DFT results

Experimentally, ScSb (Fm-3m) has a volume of 25.14 Å³/atom (diffraction). We ran DFT-PBE on rock-salt ScSb [Fm-3m] and found that its cell volume per atom is 25.5 Å³ per atom. As measured, Au (Fm-3m) has a volume of 16.96 Å³/atom (diffraction). When Au [I4/mmm] is calculated with SevenNet-l3i5 (machine-learned potential), the cell volume per atom is 18.5 Å³ per atom. We ran DFT-PBEsol on HfZrNbN3 [P3m1] (under biaxial strain of +2.4% in the (0001) plane) and found that its cell volume per atom is 11.5 Å³ per atom. When TaWMoC3 [P3m1] is calculated with DFT (r2SCAN), the cell volume per atom is 10.6 Å³ per atom.